| Crystal | Symmetry | Case | lab value | Functional | Result |
|---|---|---|---|---|---|
| spherocobaltite (CCoO3) | - | - | formation enthalpy = -723 kJ/mol | DFT-r2SCAN | enthalpy of formation -1.4 eV atom⁻¹ |
| F6K2LiLu | Fm-3m | - | - | DFT-r2SCAN | average volume per atom 14 A^3/atom |
| CsNiO2 | C2/m | double counting: following, kelvin: 600 | - | PBEsol+DMFT at 600 K, paramagnetic | DMFT spectral gap in the paramagnetic state 1.7 eV; maximum persistent local magnetic moment along one axis in the paramagnetic state (DMFT) 1.1 Bohr magnetons; maximum instantaneous local moment along a single axis (DMFT) 1.35 Bohr magnetons |
| As2CsSbZn4 | R-3m | - | - | DFT-HSE06 | bandgap calculated with the HSE06 hybrid functional 0.30 eV |
| Li2MnO4V | Pc | - | - | r2SCAN+U | maximum atomic magnetic moment μ_max 3.98 Bohr magnetons; J_s 0.00 T; FM stabilisation energy against the most favourable competing order -19.3 meV per magnetic atom |
| CoMnN4Si2 | C2 | - | - | DFT-r2SCAN | calculated E_g 1.4 eV |
| As2KNaO12Te2 | P2 | - | - | r2SCAN+rVV10 | mass per unit volume 4.53 g/cm3; E_coh 4.07 eV atom⁻¹ |
| LaO6Sr2V | Cmc21 | - | - | DFT-r2SCAN | average volume per atom 16 A^3/atom |
| IrTe2Tl | P-3m1 | - | - | r2SCAN+rVV10 | enthalpy of formation -0.3 eV atom⁻¹ |
| Ag2F5K2 | P21/m | - | - | DFT-r2SCAN | maximum atomic magnetic moment μ_max 0.28 Bohr magnetons; J_s 0.00 T; absolute value of the spin polarization at E_F 0.0 %; FM stabilisation energy against the most favourable competing order -7 meV per magnetic atom |
| Ag3HgO4V | P1 | - | - | DFT-r2SCAN | mass per unit volume 7.67 g/cm3; energy above the convex hull of competing phases -42 meV atom⁻¹; E_coh 3.97 eV atom⁻¹ |
| Rb2NbBr6Cl | Fd-3m | no spin | - | DFT-r2SCAN | shear modulus μ 3 GPa; modulus of elasticity 9 GPa |
| defect chalcopyrite CdGa2S4 | I-4 | - | - | HSEsol | enthalpy of formation -0.8 eV atom⁻¹ |
| AgNbCl6 | R3 | - | - | DFT-HSE06 | calculated minimum direct energy gap 2.64 eV |
| Bi3Ca3Na2 | P63/mcm | - | - | DFT-PBE | net magnetic moment μ 0.0 Bohr magnetons per atom |
| AlClO | Pmmn | - | volume = 16.71 Å³/atom (diffraction) | DFT-HSE06 | average volume per atom 17 A^3/atom |
| ReCoGa4 | F222 | - | - | DFT-r2SCAN | shear modulus μ 87.6 GPa; modulus of elasticity 225 GPa |
| AtHfN | Pmmn | - | - | DFT-HSE06 | calculated E_g 1.9 eV |
| LaCoO3 | Pnma | - | LaCoO3 (Pm-3m): volume = 11.15 Å³/atom (diffraction) | r2SCAN+U | average volume per atom 12 A^3/atom |
| CrRbS2 | R-3m | start: HSE06 | - | DFT (HSE06) | E_g (HSE06 starting point for G₀W₀) 2.49 eV |
| Ca3S4Sr | Cmmm | - | - | HSE06, on the structure from HSEsol, of the electrons alone, at long wavelengths | HSE06 refractive index 2.108; birefringence at the HSE06 level 0.001 |
| B6EuNbZr | P6mm | - | - | DFT-r2SCAN | average volume per atom 11 A^3/atom |
| GaSnTi6 | P-6m2 | - | - | DFT-PBE | K_0 117 GPa |
| Ba2NiWO6 | Fm-3m | - | - | r2SCAN+U | enthalpy of formation -2.6 eV atom⁻¹ |
| HgIn2SiTe4 | I-42m | - | - | r2SCAN+rVV10 | enthalpy of formation -0.2 eV atom⁻¹ |
| stannite Ag2SnTe4Zn | - | - | - | r2SCAN+rVV10 | enthalpy of formation -0.2 eV atom⁻¹ |
| H3KO5S | Cc | - | - | r2SCAN+rVV10 | mass per unit volume 2.19 g/cm3; energy above the convex hull of competing phases 42 meV atom⁻¹; E_coh 4.00 eV atom⁻¹ |
| AlCa2Rh3 | R-3m | - | - | DFT-r2SCAN | mass per unit volume 6.49 g/cm3; energy above the convex hull of competing phases -3 meV atom⁻¹; E_coh 4.66 eV atom⁻¹; electronic DOS g(E_F) 0.42 per eV per atom |
| Bi2SeSF2 | P4/nmm | - | - | HSE06+D3 | calculated E_g 1.8 eV |
| CuGa6Pa2 | Fm-3m | - | - | DFT-r2SCAN | maximum atomic magnetic moment μ_max 0.67 Bohr magnetons; J_s 0.13 T; absolute value of the spin polarization at E_F 38 %; FM stabilisation energy against the most favourable competing order 7 meV per magnetic atom |
| Br3K7Mn2O6 | Cm | - | - | DFT-r2SCAN | net magnetic moment μ 0.0 Bohr magnetons per atom |
| O4TiV | Pmc21 | - | - | r2SCAN+U | net magnetic moment μ 0.2 Bohr magnetons per atom |